Simulation summary

Calculations on TiSc2SiO7 (010) [Cm] (13.0 Å film) with HSE06 yield an ionization potential of 7.34 eV.
Calculations on a neutral S monovacancy in PtS2 [P-3m1] (27-atom cell, S-rich) with r²SCAN+rVV10 (remark: doubtful: it relaxed to a cell whose proportions differ from the given one's by over 8%) yield a formation energy of 2.31 eV.
Calculations on a sheet of Bi3Se4 [R-3m] (2 layers) with LDA yield a density of states within about 0.2 eV of the Fermi level of 0.373 states/eV per atom.
Calculations on AlGa2As2Sb (100) [I-4m2] (4.2 Å film) with HSE06@PBE yield an electron affinity of 3.69 eV.
Calculations on cinnabar-type HgTe (10-10) (13.7 Å film) with PBEsol+D3(BJ) (remark: doubtful: it includes the strain energy of another functional's geometry) yield a surface energy of 0.57 J/m2.
With PBEsol, we obtain for Te substituting for S (site 1 of 5) in Cd4Hg2S5Se [Cm] (1 in 15) a lattice constant a of 15.45 Å, a lattice constant b of 4.190 Å, a lattice constant c of 9.966 Å, a mean distance from the doped site to its 4 nearest neighbours of 2.758 Å and a change in volume per atom of 1.804 %.
Calculations on a neutral Sc vacancy in ScNi2Si2 [I4/mmm] (25-atom cell, from the pure elements) with PBE yield a formation energy of 4.02 eV.
With PBE0, we obtain for SnCaRb2Cl5Br [Amm2] (remark: doubtful: it includes the strain energy of another functional's geometry) an energy of mixing from Rb2Ca2Cl5Br and Rb2Sn2Cl5Br in the Cmmm structure of 8.503 meV/atom.
Calculations on ordered Ta0.5Nb0.5C (11-20) [P-6m2] (5.5 Å film) with PBE yield a work function of 3.95 eV.
With PBE, we obtain for ZnCaRbCsBr6 [F-43m] a mean electronic relative permittivity of 3.408.
With optB86b-vdW, we obtain for a (100) slab of NbAsP (about 8 Å thick (on the ordered crystal's own axes)) a density of states within about 0.2 eV of the Fermi level of 0.430 states/eV per atom.
Experimentally, GeSe (Pnma) has an electron affinity of 4.27 eV (ionisation energy less the band gap). Calculations on a sheet of alpha-GeSe [Pnma] (1 layer) with rev-vdW-DF2 yield an electron affinity of 3.54 eV.
With PBEsol, we obtain for ordered Sc0.5In0.5N (10-10) [R-3m] (5.6 Å film) a mean distance to the nearest neighbour of 2.083 Å, a distance between the film's outermost nuclei of 4.411 Å and a shortest distance between two atoms of 1.994 Å.
With SevenNet-0+D3(BJ) (machine-learned potential), we obtain for TiSi6C7 [R3m] a shear modulus (Hill average) of 91.97 GPa, a Young's modulus (Hill average) of 241.4 GPa, an elastic constant C11 of 369.2 GPa, an elastic constant C12 of 154.8 GPa, an elastic constant C13 of 116.7 GPa and an elastic constant C33 of 416.8 GPa.
With PBE, we obtain for Hf3CN2 [Immm] a density of states within about 0.2 eV of the Fermi level of 0.260 states/eV per atom.
In experiments on TiO2 (I41/amd), the volume is 11.36 Å³/atom (diffraction). Calculations on anatase TiO2 [I41/amd] with PBEsol yield a volume of 11.4 Å³/atom.